Simulation summary

At the GFN1-xTB (tight binding) level, S₈SnTi₃ (P4̄, no. 81) (remark: doubtful: it relaxed to a cell whose proportions differ from the given one's by over 8%) shows a bulk elastic modulus of 20 GPa.
According to DFT-r2SCAN, NiWO4 (P2/c) (-1.2% uniaxial strain along [001]) has a maximum site-projected spin moment of 1.664 Bohr magnetons, a total energy per atom referenced to zero strain of 1.299 meV per atom and an applied uniaxial stress (σ > 0 for tension) of -3.019 GPa. Measurements on unstrained NiWO4 (P2/c) find an ordered moment of 2.25 μB (single crystal, for Ni, single-crystal neutron diffraction).
According to DFT-r2SCAN, Cu3Au-type Nb₃Si has a V/N of 16.7 Å^3/atom. Measurements on it find a volume of 18.79 Å³/atom (diffraction).
According to MACE-MPA-0 (machine-learned potential), CdMnTe2 (P4/mmm) (remark: not the ground state) has a V/N of 27.0 Å^3/atom.